{"formula": "WSnSe₄", "sg": "Pmn2₁", "xc": "rev-vdW-DF2", "lattice parameter a [Å]": 3.586, "lattice parameter b [Å]": 6.923, "c-axis length [Å]": 11.86, "volumetric mass density [g/cc]": 6.975, "mean nearest-neighbour (NN) spacing [Å]": 2.553}
{"formula": "W₅Mo₂", "sg": "C2/m", "case": "-2.4% biaxial strain in the (010) plane", "xc": "PBE", "lattice parameter a [Å]": 9.308, "lattice parameter b [Å]": 4.588, "c-axis length [Å]": 5.150, "volumetric mass density [g/cc]": 16.86, "mean nearest-neighbour (NN) spacing [Å]": 2.684, "minimum distance from Mo to its nearest neighbors [Å]": 2.680}
{"formula": "LiMnAs", "sg": "P4/nmm", "case": "-1% uniaxial strain along [110]", "xc": "PBEsol", "lattice parameter a [Å]": 3.662, "c-axis length [Å]": 6.370, "volumetric mass density [g/cc]": 5.319, "mean nearest-neighbour (NN) spacing [Å]": 2.477, "minimum distance from Li to its nearest neighbors [Å]": 2.655, "largest Li–ligand distance in the first coordination shell [Å]": 2.847, "lab value": "unstrained LiMnAs (LiMnP type, P4/nmm): density = 4.02 g/cm³ (measured density)"}
{"formula": "Ba₂TiSnO₆", "sg": "Fm3̄m", "xc": "PBEsol", "lattice parameter a [Å]": 8.094, "volumetric mass density [g/cc]": 6.729, "mean nearest-neighbour (NN) spacing [Å]": 2.160, "minimum distance from Ti to its nearest neighbors [Å]": 1.971, "largest Ti–ligand distance in the first coordination shell [Å]": 1.971}
{"formula": "Sr3MgNi4O8", "sg": "Pmmm", "xc": "PBE+U", "lattice parameter a [Å]": 3.273, "lattice parameter b [Å]": 4.061, "c-axis length [Å]": 15.71}
{"formula": "HfTi₃O₈", "sg": "Cmmm", "case": "+4.5% biaxial strain in the (010) plane", "xc": "PBE", "lattice parameter a [Å]": 6.920, "lattice parameter b [Å]": 6.574, "c-axis length [Å]": 6.351, "volumetric mass density [g/cc]": 5.173, "mean nearest-neighbour (NN) spacing [Å]": 2.022, "minimum distance from Hf to its nearest neighbors [Å]": 2.074}
{"formula": "GaAl₂PAs₂", "sg": "P3m1", "xc": "PBEsol", "lattice parameter a [Å]": 3.964, "c-axis length [Å]": 9.698, "volumetric mass density [g/cc]": 3.832, "mean nearest-neighbour (NN) spacing [Å]": 2.411, "minimum distance from Al to its nearest neighbors [Å]": 2.375, "largest Al–ligand distance in the first coordination shell [Å]": 2.458}
{"formula": "Ba₂LaNbO₆", "sg": "C2/m", "xc": "PBEsol", "lattice parameter a [Å]": 10.43, "lattice parameter b [Å]": 6.037, "c-axis length [Å]": 6.130, "volumetric mass density [g/cc]": 6.332, "mean nearest-neighbour (NN) spacing [Å]": 2.168, "conventional unit cell angle β [degrees]": 125.0}
{"formula": "TiW₂NbSi₄", "sg": "Pmm2", "case": "+0.8% uniaxial strain along [100]", "xc": "PBE", "lattice parameter a [Å]": 3.040, "lattice parameter b [Å]": 7.757, "c-axis length [Å]": 5.192, "volumetric mass density [g/cc]": 8.419, "mean nearest-neighbour (NN) spacing [Å]": 2.581, "minimum distance from Si to its nearest neighbors [Å]": 2.554}
{"formula": "KY₂CuS₄", "sg": "Cmcm", "xc": "PBEsol", "lattice parameter a [Å]": 3.900, "lattice parameter b [Å]": 13.32, "c-axis length [Å]": 13.52, "volumetric mass density [g/cc]": 3.866, "mean nearest-neighbour (NN) spacing [Å]": 2.552, "minimum distance from K to its nearest neighbors [Å]": 3.061, "lab value": "a = 3.947, b = 13.345, c = 13.668 Å (diffraction, on the paper's own axes)"}
{"formula": "spinel CuRh₂Se₄", "case": "at 15 GPa", "xc": "r2SCAN", "lattice parameter a [Å]": 9.930, "volumetric mass density [g/cc]": 7.940, "mean nearest-neighbour (NN) spacing [Å]": 2.307, "minimum distance from Rh to its nearest neighbors [Å]": 2.419, "largest Rh–ligand distance in the first coordination shell [Å]": 2.419, "dilatation ΔV/V [%]": -10.60, "lab value": "CuRh2Se4 (cubic spinel, Fd-3m) at ambient pressure: a = 10.27 Å (ceramic, X-ray diffraction)"}
{"formula": "Sn₃Se₄Te₂", "sg": "P3̄m1", "case": "+2% biaxial strain in the (0001) plane", "xc": "PBE+D3(BJ)", "lattice parameter a [Å]": 3.981, "c-axis length [Å]": 17.74, "volumetric mass density [g/cc]": 6.325, "mean nearest-neighbour (NN) spacing [Å]": 2.829, "minimum distance from Sn to its nearest neighbors [Å]": 2.768, "largest Sn–ligand distance in the first coordination shell [Å]": 2.941}
{"formula": "MnFe₂Pd₂Ni₇", "sg": "Pmm2", "case": "+0.8% uniaxial strain along [010]", "xc": "PBE", "lattice parameter a [Å]": 3.612, "lattice parameter b [Å]": 3.683, "c-axis length [Å]": 10.90, "volumetric mass density [g/cc]": 9.047, "mean nearest-neighbour (NN) spacing [Å]": 2.532, "minimum distance from Fe to its nearest neighbors [Å]": 2.465}
{"formula": "Au₂WS₄", "sg": "P4̄2m", "case": "-3% uniaxial strain along [110]", "xc": "PBE+D3(BJ)", "lattice parameter a [Å]": 5.683, "c-axis length [Å]": 5.167, "volumetric mass density [g/cc]": 7.033, "mean nearest-neighbour (NN) spacing [Å]": 2.326, "minimum distance from W to its nearest neighbors [Å]": 2.271, "largest W–ligand distance in the first coordination shell [Å]": 2.271}
{"formula": "BaNi2As2", "sg": "C2/m", "case": "+1.2% biaxial strain in the (001) plane", "xc": "PBEsol", "lattice parameter a [Å]": 12.24, "lattice parameter b [Å]": 4.162, "c-axis length [Å]": 4.104, "volumetric mass density [g/cc]": 6.815, "mean nearest-neighbour (NN) spacing [Å]": 2.531, "minimum distance from Ba to its nearest neighbors [Å]": 3.388}
{"formula": "Li₃V₃S₅Se", "sg": "Cm", "case": "+0.75% biaxial strain in the (001) plane", "xc": "PBEsol", "lattice parameter a [Å]": 17.26, "lattice parameter b [Å]": 3.322, "c-axis length [Å]": 6.241, "volumetric mass density [g/cc]": 3.832, "mean nearest-neighbour (NN) spacing [Å]": 2.373, "minimum distance from S to its nearest neighbors [Å]": 2.233}
{"formula": "K₄As₃", "sg": "Cmcm", "xc": "PBE", "lattice parameter a [Å]": 5.123, "lattice parameter b [Å]": 11.78, "c-axis length [Å]": 15.81, "volumetric mass density [g/cc]": 2.654, "mean nearest-neighbour (NN) spacing [Å]": 3.013}
{"formula": "GeSi₅C₅Sn", "sg": "R3", "case": "+1% biaxial strain in the (0001) plane", "xc": "PBE", "lattice parameter a [Å]": 5.786, "c-axis length [Å]": 16.28, "volumetric mass density [g/cc]": 4.135, "mean nearest-neighbour (NN) spacing [Å]": 1.971, "minimum distance from Sn to its nearest neighbors [Å]": 2.223, "largest Sn–ligand distance in the first coordination shell [Å]": 2.281}
{"formula": "O'3-NaNiO₂", "xc": "PBE", "lattice parameter a [Å]": 5.480, "lattice parameter b [Å]": 2.857, "c-axis length [Å]": 5.621, "volumetric mass density [g/cc]": 4.607, "mean nearest-neighbour (NN) spacing [Å]": 2.020, "conventional unit cell angle β [degrees]": 111.4, "lab value": "a = 5.319, b = 2.845, c = 5.583 Å (Rietveld refinement of powder X-ray and neutron diffraction, on the paper's own axes), density = 4.72 g/cm³ (monoclinic low-temperature form)"}
{"formula": "SiSn", "sg": "P6₃/mmc", "xc": "PBEsol", "lattice parameter a [Å]": 4.236, "c-axis length [Å]": 13.80, "volumetric mass density [g/cc]": 4.545, "mean nearest-neighbour (NN) spacing [Å]": 2.467}
{"formula": "NaMgF3", "sg": "Pnma", "case": "+1.5% uniaxial strain along [100]", "xc": "PBEsol", "lattice parameter a [Å]": 5.577, "lattice parameter b [Å]": 7.632, "c-axis length [Å]": 5.319, "volumetric mass density [g/cc]": 3.060, "mean nearest-neighbour (NN) spacing [Å]": 2.045, "minimum distance from Na to its nearest neighbors [Å]": 2.286, "lab value": "NaMgF3 (Pnma): a = 5.485, b = 7.656, c = 5.349 Å (225 K, diffraction, on the paper's own axes); unstrained NaMgF3 (neighborite, Pnma): density = 3.058 g/cm³ (X-ray density)"}
{"formula": "GaAlP₂", "sg": "Cm", "case": "+3% biaxial strain in the (010) plane", "xc": "PBE", "lattice parameter a [Å]": 20.77, "lattice parameter b [Å]": 3.830, "c-axis length [Å]": 6.580, "volumetric mass density [g/cc]": 3.020, "mean nearest-neighbour (NN) spacing [Å]": 2.402, "minimum distance from Ga to its nearest neighbors [Å]": 2.404}
{"formula": "ZrTa₂C₃", "sg": "P3̄m1", "case": "+1.6% uniaxial strain along [0001]", "xc": "r2SCAN", "lattice parameter a [Å]": 3.194, "c-axis length [Å]": 7.997, "volumetric mass density [g/cc]": 11.49, "mean nearest-neighbour (NN) spacing [Å]": 2.256, "minimum distance from Ta to its nearest neighbors [Å]": 2.235, "largest Ta–ligand distance in the first coordination shell [Å]": 2.256}
{"formula": "LiSbO2", "sg": "Pmma", "xc": "PBE", "lattice parameter a [Å]": 4.214, "lattice parameter b [Å]": 4.297, "c-axis length [Å]": 6.271, "volumetric mass density [g/cc]": 4.700, "mean nearest-neighbour (NN) spacing [Å]": 2.042, "minimum distance from Sb to its nearest neighbors [Å]": 2.152}